Computed values

| compound | symmetry | system | measured | functional | remark | result |
|---|---|---|---|---|---|---|
| CN<sub>2</sub>Ta<sub>2</sub>W | No. 6 | - | - | PET-MAD-S 1.6 (machine-learned potential) | without LO-TO splitting | highest zone-center phonon 742 cm-1 |
| AlO<sub>3</sub>Y | No. 148 | - | AlO3Y (perovskite, Pnma): formation enthalpy = -1813.4 kJ/mol, or -3.7589 eV/atom (298 K) | MACE-MPA-0+D3(BJ) (machine-learned potential) | - | formation energy -3.41 eV/atom |
| C15 CaRh<sub>2</sub> | - | - | a = 7.533 Å (powder) | GGA-PBE | - | lattice constant a 7.563 Å; density 7.550 g/cm³; mean distance to the nearest neighbour 2.828 Å; shortest distance from Rh to its first shell of neighbours 2.674 Å; longest distance from Rh to its first shell of neighbours 2.674 Å |
| Ag<sub>3</sub>Cu<sub>3</sub>Sn<sub>2</sub> | No. 38 | (010) biaxial strain, ε = -2% | - | PET-OMat-S (machine-learned potential) | - | energy relative to the unstrained cell 3.768 meV/atom; mean in-plane stress, positive in tension -1.605 GPa |
| VReS4 (vanadium rhenium sulfide) | - | freestanding sheet | - | PBEsol+SOC | - | calculated band gap 1.04 eV |
| BrCl<sub>5</sub>Na<sub>6</sub> | No. 65 | (010) biaxial strain, ε = -0.5% | - | GGA-PBE | doubtful | hole mass (harmonic mean over directions) 1.351 m_e |
| Pd<sub>2</sub>Se<sub>3</sub>Te | No. 4 | [001] axis strained uniaxially by +1% | - | GGA-PBEsol | - | longest distance from Se to its first shell of neighbours 2.668 Å; mean transverse strain -0.361 % |
| MgO<sub>6</sub>Zn<sub>5</sub> | No. 156 | - | - | WC | doubtful: it includes the strain energy of another functional's geometry | formation energy -1.65 eV/atom |
| As<sub>2</sub>Br<sub>3</sub>Ca<sub>6</sub>Cl<sub>3</sub> | No. 115 | - | - | PBE0 | - | calculated smallest direct gap 3.258 eV |
| GaO<sub>6</sub>Sc<sub>3</sub> | No. 155 | R32 atomic arrangement with 50% mixed pairs | - | vdW-DF-cx | doubtful: it includes the strain energy of another functional's geometry | energy relative to the R3 order 5.123 meV/atom |
| AlBN<sub>3</sub>Sc | No. 156 | - | - | PET-OMAD-S (machine-learned potential) | - | volume 10.1 Å³/atom |
| In<sub>5</sub>P<sub>4</sub>Sb | No. 82 | - | - | GFN1-xTB (tight binding) | - | elastic constant C44 26.67 GPa; Poisson's ratio (Hill average) 0.355; Vickers hardness (empirical estimate) 3.074 GPa; longitudinal speed of sound in a polycrystal 4.295 km/s; transverse speed of sound in a polycrystal 2.038 km/s; elastic Debye temperature 225.4 K |
| fluorite-type SnO2 | Fm-3m | - | SnO2 (tetragonal, P42/mnm): formation enthalpy = -580.7 kJ/mol (298 K) | GGA-PBE | - | formation energy -1.39 eV/atom |
| Cs2PtGe2 | P-3m1 | - | - | MS2 | doubtful | hole mass (harmonic mean over directions) 0.291 m_e |
| GeSnTe<sub>2</sub> | No. 8 | (100) biaxial strain, ε = -0.5% | - | HSE06@PBE | doubtful: the step to a band edge, which was taken from another method's bands, may not hold here | calculated smallest direct gap 0.435 eV |
| O<sub>4</sub>SiTi | No. 65 | - | - | GGA-PBE | - | electron effective mass 0.83 m_e |